{"compound": "La3YMn4Ge4", "space_group": "P4mm", "method": "PBE", "formation energy from the elements [eV atom⁻¹]": -0.49}
{"compound": "GaIn3O6", "space_group": "Pm", "system": "+2% uniaxial strain along [100]", "method": "PBEsol", "average electron effective mass [m0]": 0.15}
{"compound": "ScRuFe2O6", "space_group": "R3", "method": "SevenNet-l3i5 (machine-learned potential)", "volume per atom [Å³ per atom]": 11.3}
{"compound": "AlAgCu2", "space_group": "P-3m1", "method": "PET-OMat-S (machine-learned potential)", "remark": "without LO-TO splitting", "top zone-centre optical mode [1/cm]": 305}
{"compound": "MoSnS2Se2", "space_group": "P3m1", "method": "rev-vdW-DF2", "formation energy from the elements [eV atom⁻¹]": -0.40}
{"compound": "LuGaO3", "space_group": "P6_3/mmc", "system": "+1% biaxial (0001) strain at constant perpendicular cell length", "method": "TPSS", "remark": "doubtful", "E_strain [meV per atom]": 2.465, "mean biaxial stress (tension positive) [GPa]": 3.732}
{"compound": "In2Ga3AlP6", "space_group": "P3m1", "method": "SevenNet-0+D3(BJ) (machine-learned potential)", "lowest optical phonon frequency at Γ (imaginary shown as negative) [1/cm]": 34.93}
{"compound": "Li2MgMn3O8", "space_group": "R-3m", "method": "PBE+U", "max. atomic spin moment ms [μ_B]": 3.150, "experiment": "Li2MgMn3O8 (cation-ordered cubic spinel, P4332): ordered moment = 3 μB (powder, for Mn, 1.8 K, SQUID magnetisation isotherm up to 7 T)"}
{"compound": "HfNbSi2O8", "space_group": "P-4m2", "method": "PBE", "volume per atom [Å³ per atom]": 10.3}
{"compound": "In4SiO8", "space_group": "C2/m", "system": "at 3 gigapascals", "method": "r2SCAN", "a-axis lattice constant [Å]": 12.86, "b lattice parameter [Å]": 3.153, "unit cell dimension c [Å]": 10.01, "ρ [g/cc]": 6.298, "average nearest-neighbour interatomic distance [Å]": 1.957, "minimum distance from Si to its nearest neighbors [Å]": 1.695}
{"compound": "NaCu3O2", "space_group": "R-3m", "method": "SevenNet-l3i5 (machine-learned potential)", "volume per atom [Å³ per atom]": 15.0}
{"compound": "RbHg3CoF9", "space_group": "P-6c2", "method": "PBE+U", "formation energy from the elements [eV atom⁻¹]": -1.99}
{"compound": "ordered Si2.5Ge0.5N4", "space_group": "Pm", "system": "under uniaxial strain of +3% in the [100] direction", "method": "mBJ", "calculated Eg^dir [eV]": 5.065}
{"compound": "D022 VPd3", "method": "PW91", "density of states within about 0.2 eV of the Fermi energy [states/eV per atom]": 0.816, "avg. Fermi velocity vF [10⁵ m/s]": 2.977, "spin polarization around the Fermi energy [%]": 29.21, "max. atomic spin moment ms [μ_B]": 0.505}
{"compound": "NbMoS4", "space_group": "P-6m2", "method": "rVV10", "calculated band gap [eV]": 0.00}
{"compound": "HfMoCN", "space_group": "P3m1", "system": "biaxial ε∥ = -3%, (0001) plane", "method": "PBEsol", "a-axis lattice constant [Å]": 2.883, "unit cell dimension c [Å]": 5.800, "ρ [g/cc]": 11.95, "average nearest-neighbour interatomic distance [Å]": 2.167, "minimum distance from Mo to its nearest neighbors [Å]": 2.125, "maximum first-shell Mo–neighbour separation r_max [Å]": 2.146}
{"compound": "ordered Hg0.5Zn0.5S0.5Se0.5", "space_group": "P3m1", "method": "PBEsol", "volume per atom [Å³ per atom]": 23.9}
{"compound": "MgTe", "space_group": "F-43m", "method": "HSE06@PBE", "calculated band gap [eV]": 3.24, "experiment": "band gap = 3.4 eV (zincblende, direct, low temperature)"}
{"compound": "SiGe", "space_group": "P63/mmc", "method": "WC", "volume per atom [Å³ per atom]": 17.8}
{"compound": "ordered Mg0.5Zn0.5Se", "space_group": "Cm", "system": "biaxial ε∥ = -0.8%, (100) plane", "method": "LAK", "calculated Eg^dir [eV]": 3.064}
{"compound": "RuNi3Si8", "space_group": "Cmmm", "system": "biaxial ε∥ = -0.5%, (001) plane", "method": "PBEsol", "a-axis lattice constant [Å]": 7.700, "b lattice parameter [Å]": 10.81, "unit cell dimension c [Å]": 3.860, "ρ [g/cc]": 5.188, "average nearest-neighbour interatomic distance [Å]": 2.340, "minimum distance from Ru to its nearest neighbors [Å]": 2.384}
{"compound": "tetragonal HfO2", "system": "+3% biaxial (001) strain at constant perpendicular cell length", "method": "PBEsol", "average nearest-neighbour interatomic distance [Å]": 2.083, "minimum distance from O to its nearest neighbors [Å]": 2.083, "maximum first-shell O–neighbour separation r_max [Å]": 2.083}
{"compound": "Sn3Sb2Te6", "space_group": "C2/m", "method": "PET-OMAD-S (machine-learned potential)", "compression modulus [GPa]": 38}
{"compound": "ZrVSe2Te2", "space_group": "Pm", "system": "strained +4.5% in shear between [010] and [001]", "method": "LDA", "density of states within about 0.2 eV of the Fermi energy [states/eV per atom]": 0.578, "spin polarization around the Fermi energy [%]": 57.88, "max. atomic spin moment ms [μ_B]": 1.542}